Simulation summary

| Formula | Space group | Theory | Remark | Formation energy [eV per atom] | observed |
|---|---|---|---|---|---|
| barium zirconium ruthenium oxide Ba₃ZrRu₂O₉ | P-3m1 | MACE-MPA-0 (machine-learned potential) | - | -2.39 | - |
| lutetium niobium oxide LuNbO₄ | P-4m2 | DFT-PBE | - | -2.91 | - |
| intermetallic RuCu₂Al₆ | Cmcm | DFT-PBE | doubtful: it includes the strain energy of another functional's geometry | -0.23 | - |
| Ga₃PAsSb | P3m1 | PBE+D3 | - | -0.29 | - |
| CrVO4-type FePO₄ | - | DFT (r2SCAN) | - | -2.13 | FePO4 (phase not stated): formation enthalpy = -299.6 kcal/mol (298 K) |
| Sb₂Sn₂O₇ | Fd-3m | SevenNet-0 (machine-learned potential) | - | -1.40 | - |
| ZnGeHf₂P₄ | I-4 | PET-MAD-S 1.6 (machine-learned potential) | - | -0.39 | - |
| SnVS4 | P-6m2 | PBE+D3(BJ) | - | -0.51 | - |
| zirconium tin sulfide ZrSnS₄ | P-3m1 | DFT (r2SCAN) | doubtful: it includes the strain energy of another functional's geometry | -1.14 | - |
| silver indium telluride AgInTe₂ | R3m | DFT (r2SCAN) | doubtful: it includes the strain energy of another functional's geometry | -0.31 | AgInTe2 (I-42d): formation enthalpy = -115.1 kJ/mol (powder, 298 K, solid-state EMF at 420-489 K) |
| barium lanthanum arsenide Ba₃LaAs₂ | Immm | MACE-MPA-0 (machine-learned potential) | - | -0.83 | - |
| Al3P2As | P3m1 | DFT-PBE | - | -0.60 | - |
| InSb₃SeTe₅ | Pm | vdW-DF-C09 | - | -0.20 | - |
| ordered PbS₀.₂₅Se₀.₅Te₀.₂₅ | Pm | DFT (r2SCAN) | doubtful: it includes the strain energy of another functional's geometry | -0.62 | - |
| ordered CaZr₀.₅Ti₀.₅O₃ | I4/m | WC | - | -3.41 | - |
| LaCd4 | I4/mmm | DFT (r2SCAN) | - | -0.30 | - |
| ordered Mg₀.₅Zn₀.₅SiSb₂ | I-4 | DFT-PBEsol | - | 0.04 | - |
| TaVNb2S10 | Cm | DFT-PBEsol | - | -0.58 | - |
| lithium lanthanum yttrium antimonide Li₆LaYSb₄ | P2/m | DFT-PBE | - | -0.86 | - |
| Al₃As₂Sb | Imm2 | MACE-MPA-0 (machine-learned potential) | - | -0.36 | - |
| intermetallic TmCr₂Fe₁₀ | Immm | DFT-PBE | - | -0.01 | - |
| RbKAl2F8 | Cmmm | rVV10 | - | -3.51 | - |
| ordered Sn₀.₅Ge₂.₅C | P3m1 | rev-vdW-DF2 | - | 0.52 | - |
| CaAgAs | P63/mmc | DFT-PBEsol | - | -0.76 | - |